DFT results

We ran DFT (r2SCAN) on Mg2OS (Pmmn, orthorhombic) ((001) biaxial strain, ε = -0.8%) and found that its atomic volume is 13.6 Å³/atom.

We ran r2SCAN+SOC on ordered In0.8Ga0.2As (I-4, tetragonal) and found that its atomic volume is 27.2 Å³/atom.

We ran hybrid DFT (HSE06) on Ba2ZnTe2F2 (P-4m2, tetragonal) and found that its atomic volume is 27.0 Å³/atom.

We ran DFT-PBEsol on RuCo2NiSi8 (P4/mmm, tetragonal) ((001) biaxial strain, ε = +3%) and found that its atomic volume is 13.4 Å³/atom.

We ran DFT (LDA) on La6Ga2NO (Fm-3m, cubic) and found that its atomic volume is 23.9 Å³/atom.

When YAgSe2 (P-421m, tetragonal) is calculated with DFT (LDA), the atomic volume is 22.8 Å³/atom.

We ran DFT (r2SCAN) on SnC (P3m1, trigonal) ((0001) biaxial strain, ε = +0.8%) and found that its atomic volume is 16.3 Å³/atom.

When GaAsO4 (F-43m, cubic) is calculated with PET-OMAD-S (machine-learned potential), the atomic volume is 21.9 Å³/atom. Experiment gives GaAsO4 (P3121) a volume of 13.61 Å³/atom (173 K, diffraction).

We ran DFT (r2SCAN) on Fe5Ir (C2/m, monoclinic) and found that its atomic volume is 12.3 Å³/atom.

We ran hybrid DFT (HSE06) on CuAgCdSiS2Te2 (C2, monoclinic) and found that its atomic volume is 25.2 Å³/atom.

When GaAl2As3 (Imm2, orthorhombic) (at 2 GPa) is calculated with DFT (r2SCAN), the atomic volume is 22.3 Å³/atom.

When damiaoite (PtIn2) (+2.25% uniaxial deformation along [110]) is calculated with rVV10, the atomic volume is 23.5 Å³/atom. In the lab, unstrained PtIn2 (Fm-3m) shows a volume of 21.48 Å³/atom (diffraction).

When GaAl5As6 (C222, orthorhombic) is calculated with DFT-PBEsol, the atomic volume is 22.8 Å³/atom.

When Li2Ca2SbBi (P-6m2) is calculated with DFT-PBEsol, the atomic volume is 24.6 Å³/atom.

When Ir4Sb3AsSe4 (R3, rhombohedral) is calculated with DFT-PBEsol, the atomic volume is 19.2 Å³/atom.

When VRu3 (P63/mmc, hexagonal) is calculated with HSEsol+SOC, the atomic volume is 12.9 Å³/atom.

We ran DFT (r2SCAN) on InGa5P3Sb3 (P3m1, trigonal) and found that its atomic volume is 25.4 Å³/atom.

When Ni3Zn3Ge (R-3m, rhombohedral) is calculated with rev-vdW-DF2, the atomic volume is 13.3 Å³/atom.

We ran rev-vdW-DF2 on LaY2Tl3S3TeSe2 (Cm, monoclinic) and found that its atomic volume is 29.6 Å³/atom.

We ran PET-OMat-S (machine-learned potential) on Ti4Fe (I4/m, tetragonal) (at 3 GPa) and found that its atomic volume is 15.1 Å³/atom.

When BeHgMgTe3 (Imm2, orthorhombic) is calculated with DFT-PBEsol, the atomic volume is 29.6 Å³/atom.

When VW (Fd-3m, cubic) ((111) biaxial strain, ε = -0.75%) is calculated with hybrid DFT (HSE06), the atomic volume is 14.5 Å³/atom.

When Sc3HF2Br3I3 (Cm, monoclinic) is calculated with SevenNet-l3i5+D3(BJ) (machine-learned potential), the atomic volume is 22.3 Å³/atom.

When AgHg2InTe4 (I-42m, tetragonal) is calculated with DFT (r2SCAN), the atomic volume is 34.8 Å³/atom.

We ran MACE-MPA-0 (machine-learned potential) on rhombohedral Al4C3 (R-3m) and found that its atomic volume is 11.6 Å³/atom. Experimentally, it has a volume of 11.42 Å³/atom (diffraction).

We ran DFT-PBEsol on Zn4Sn3GeN8 (P1, triclinic) and found that its atomic volume is 12.8 Å³/atom.

When Te4SbAs3I4 (Cm, monoclinic) is calculated with SevenNet-l3i5+D3(BJ) (machine-learned potential), the atomic volume is 32.6 Å³/atom.

When Sr2Zn4AlInSi2 (C2, monoclinic) is calculated with HSE12, the atomic volume is 20.7 Å³/atom.

When KScS2 (P-3m1, trigonal) is calculated with SCAN, the atomic volume is 23.1 Å³/atom. Experimentally, KScS2 (R-3m) has a volume of 22.76 Å³/atom (292 K, diffraction).

When Sr2YScPt4Zn2 (C222, orthorhombic) is calculated with DFT (r2SCAN), the atomic volume is 22.0 Å³/atom.

We ran DFT (LDA) on NaBeP (P4/nmm, tetragonal) and found that its atomic volume is 15.0 Å³/atom.

We ran optB88-vdW on Li2PbGeTeS2Se (Cm, monoclinic) and found that its atomic volume is 24.7 Å³/atom.